cubic Be4Se3O (P-43m, #215), at the lattice parameters of Be4S3O by DFT (PBEsol) → static dielectric constant 8.6
tetragonal ordered CdSn0.5Si0.5As2 (I-42m, #121) by DFT-LDA → volume 25.2 Å³ per atom
InGa3N4 (Pm) by HSE06 hybrid DFT → computed band gap 2.19 eV; vs experimental value: In0.25Ga0.75N (alloy, wurtzite, P63mc): band gap 2.71 eV (film, spectroscopic ellipsometry)
hcp Ni (P63/mmc) by BLYP → lowest optical phonon at the zone centre (negative if imaginary) 108.7 cm⁻¹
rhombohedral ordered AlP0.6Sb0.4 (R3m, #160) by PBEsol+D3(BJ) → computed smallest direct gap 0.447 eV
hexagonal YTlSSe (P-6m2, #187), -2.4% uniaxial deformation along [0001] by r2SCAN meta-GGA → lowest optical phonon at the zone centre (negative if imaginary) 35.97 cm⁻¹, mean electronic relative permittivity 6.944, long-wavelength refractive index (mean over directions) 2.635, birefringence (extraordinary less ordinary index) 0.103
tetragonal TiNbIn (I4mm, #107), at the lattice parameters of HfNbIn by r2SCAN meta-GGA → density of states within about 0.2 eV of the Fermi level 1.196 states/eV per atom, mean Fermi velocity 2.402 10⁵ m/s, Drude plasma energy (mean over directions) 3.390 eV, Drude plasma energy (in the basal plane) 3.765 eV, Drude plasma energy (along c) 2.475 eV, resistivity times mean free path, ρλ (mean over directions) 11.97 10⁻¹⁶ Ω m²
monoclinic In3Al2SbSe6 (C2/m, #12) by r2SCAN meta-GGA → formation energy -0.55 eV per atom
monoclinic NaCrTiS4 (Cm, #8), under 2.5 GPa by HSE06 hybrid DFT (remark: without LO-TO splitting) → highest zone-center phonon 414 cm⁻¹
Cd2SeTe (P3m1) by r2SCAN+D3(BJ) → volume 31.5 Å³ per atom
orthorhombic CrAg5 (Cmmm, #65) by DFT-LDA → density of states within about 0.2 eV of the Fermi level 0.399 states/eV per atom, spin polarisation near the Fermi level -7.62 %, largest spin moment on one atom 3.545 μB
Cd4SSe2Te (P-4m2) by DFT (PBEsol) → formation energy -0.52 eV per atom
triclinic ZrAuF6 (P-1, #2) by rVV10 → density of states within about 0.2 eV of the Fermi level 0.581 states/eV per atom, shear modulus (Hill average) 9.40 GPa, Young's modulus (Hill average) 25.21 GPa, Poisson's ratio (Hill average) 0.342
tetragonal V5TaIr2 (P-4m2, #115) by r2SCAN meta-GGA → phonon-limited resistivity at 300 K 18.4 μΩ cm
cubic LiLuNiSn (F-43m, #216) by DFT-LDA (remark: doubtful) → mean electronic relative permittivity 21.86, long-wavelength refractive index (mean over directions) 4.675
wurtzite CdSe (P63mc), -1.5% uniaxial strain along [11-20] by r2SCAN meta-GGA → energy relative to the unstrained cell 0.957 meV/atom, uniaxial stress, positive in tension -0.645 GPa
L21 MnRh2Sb by HSE06 hybrid DFT → volume 15.5 Å³ per atom
cubic Rb2AuCl (Fm-3m, #225) by DFT (PBEsol) → elastic constant C44 7.02 GPa, Poisson's ratio (Hill average) 0.272, longitudinal speed of sound in a polycrystal 2.343 km/s, transverse speed of sound in a polycrystal 1.311 km/s, elastic Debye temperature 137.3 K
tetragonal BaScPt2Zn (I-4m2, #119) by r2SCAN+SOC → density of states within about 0.2 eV of the Fermi level 0.562 states/eV per atom
rhombohedral La3C (R-3m, #166), at the lattice parameters of Y3C by OFR2 → density of states within about 0.2 eV of the Fermi level 1.164 states/eV per atom, mean Fermi velocity 2.817 10⁵ m/s
BeZn2STe2 (P63mc), -3% biaxial strain in the (11-20) plane by DFT (PBEsol) (remark: without LO-TO splitting) → highest zone-center phonon 605 cm⁻¹
NaAgHgGeSSe3 (P1), +1% biaxial strain in the (010) plane by r2SCAN meta-GGA → volume 26.7 Å³ per atom
monoclinic PdPtAg10 (C2/m, #12) by HSE06 hybrid DFT → density of states within about 0.4 eV of the Fermi level 0.221 states/eV per atom, highest zone-centre vibration of the computed cell 171.1 cm⁻¹, energy of mixing from PdAg5 and PtAg5 in the Cmmm structure -2.521 meV/atom
TiAl2 (Cmmm), +4.5% shear strain between [100] and [001] by DFT (PBEsol) (remark: without LO-TO splitting) → highest zone-center phonon 379 cm⁻¹
rhombohedral AuSbSe2 (R-3m, #166) by HSE06 hybrid DFT → volume 30.5 Å³ per atom
monoclinic ordered In0.6Ga0.4As0.8P0.2 (Cm, #8) by HSEsol → volume 24.9 Å³ per atom
CO2 (C2) by r2SCAN meta-GGA → mean electronic relative permittivity 2.690, long-wavelength refractive index (mean over directions) 1.640; vs experimental value: CO2 (cubic): refractive index 1.4 (at 589 nm, solid CO2)
tetragonal In5NSb4 (I-4, #82) by r2SCAN+rVV10 → formation energy -0.11 eV per atom
tetragonal LaCu2Ge2 (I4/mmm, #139) by DFT (PBEsol) → volume 17.6 Å³ per atom
Sr4Sb2O (I4mm), +2% uniaxial strain along [001], other dimensions held by DFT (PBEsol) (remark: doubtful) → mean electronic relative permittivity 8.631, long-wavelength refractive index (mean over directions) 2.938
HfRhBi (F-43m) by DFT (PBEsol) → elastic constant C44 55.13 GPa, Poisson's ratio (Hill average) 0.324, longitudinal speed of sound in a polycrystal 4.100 km/s, transverse speed of sound in a polycrystal 2.093 km/s, elastic Debye temperature 252.0 K
trigonal CsCdSbCl6 (P312, #149) by r2SCAN meta-GGA → formation energy -1.43 eV per atom